First-principles data

Compound & Symmetry & System & Theory & Remark & Volume per atom [A^3/atom] & experiment \\
\hline
wurtzite MnO & P63mc & - & TPSS & not the ground state & 13.6 & volume 13.26 Å³/atom (diffraction) \\
Ga2SbSe4 & I4/m & - & r²SCAN & - & 26.9 & - \\
ScNb2B6 & No. 191 & - & GGA-PBEsol & - & 9.2 & - \\
NbAs (niobium monoarsenide) & No. 187 & - & GGA-PBEsol & - & 17.1 & NbAs (I41md): volume 17.39 Å³/atom (diffraction) \\
SrAlInSnO6 & No. 146 & -1% biaxial strain parallel to (11-20) & PET-OMat-S (machine-learned potential) & - & 14.7 & - \\
Cs2CaCd2Te4 & No. 12 & - & MACE-MPA-0 (machine-learned potential) & - & 40.1 & - \\
Zr3Sc3Ru2Rh4 & No. 139 & - & TM & - & 16.9 & - \\
YAgTiS4 & No. 74 & - & GGA-PBEsol & - & 21.2 & - \\
RuNiGe2 & Fm-3m & - & GGA-PBEsol & - & 13.2 & - \\
Hf3AgCu2 & No. 123 & - & HSE & - & 18.0 & - \\
hydrogen bromide phase III & - & pressurized to 1.5 GPa & optB86b-vdW & - & 18.8 & HBr (Cmc21) at ambient pressure: volume 23.36 Å³/atom (diffraction) \\
YHf2N3 & No. 164 & -1% axial strain in the [0001] direction & r²SCAN+D3(BJ)-ATM & - & 12.3 & - \\
CsCu3O2 & No. 164 & - & GGA-PBEsol & - & 20.5 & volume 21.65 Å³/atom (diffraction) \\
zinc-blende mercury(II) telluride & - & -3% biaxial strain parallel to (001) & r²SCAN+SOC & - & 34.7 & unstrained HgTe (F-43m): volume 33.70 Å³/atom (diffraction) \\
Sr2SnTe3 & Immm & - & PET-OMAD-S (machine-learned potential) & - & 34.6 & - \\
Ga2InAsSb2 & No. 44 & +3% axial strain in the [001] direction & PET-MAD-S 1.6 (machine-learned potential) & - & 29.0 & - \\
Ti4CoCu3 & P4mm & - & GGA-PBEsol & - & 13.6 & - \\
InAlAsSb & Pmm2 & at 1 GPa & AM05 & - & 28.2 & - \\
1T-titanium(IV) telluride & No. 164 & - & r²SCAN+D3(BJ)-ATM & - & 27.2 & volume 26.76 Å³/atom (diffraction) \\
ordered In0.5Al0.5S & No. 62 & - & LDA & - & 22.0 & - \\
RbHSe (rubidium hydroselenide) & No. 2 & - & GGA-PBEsol & - & 28.1 & - \\
TaAl3 & Pm-3m & - & r²SCAN & - & 15.6 & TaAl3 (I4/mmm): volume 15.75 Å³/atom (293 K, diffraction) \\
Cs2PoI6 & No. 87 & - & GGA-PBEsol & - & 44.7 & Cs2PoI6 (Fm-3m): volume 45.52 Å³/atom (diffraction) \\
Rb4ZnAs2 & No. 166 & - & GGA-PBEsol & - & 39.7 & - \\
Sr2AlNbO6 (strontium aluminum niobate) & No. 87 & - & Hartree-Fock & doubtful & 11.8 & - \\
ordered In0.5Al0.25Ga0.25As0.5Sb0.5 & No. 6 & +3% biaxial strain parallel to (001) & PET-OMAD-S (machine-learned potential) & - & 29.5 & - \\
YSbO3 & R3m & - & r²SCAN & - & 17.7 & - \\
In5P2As2Sb & Cm & -0.8% uniaxial strain along [100] & HISS+SOC & - & 27.8 & - \\
ordered In0.5Al0.5P & No. 115 & pressurized to 0.5 GPa & r²SCAN+D3(BJ) & - & 22.5 & - \\
CsRbZnTe & No. 216 & - & r²SCAN+D3(BJ)-ATM & - & 41.6 & - \\
InGaAlP3 & No. 20 & - & GGA-PBEsol & - & 21.8 & - \\
MgYAlPb2 & No. 156 & - & r²SCAN+SOC & - & 27.0 & - \\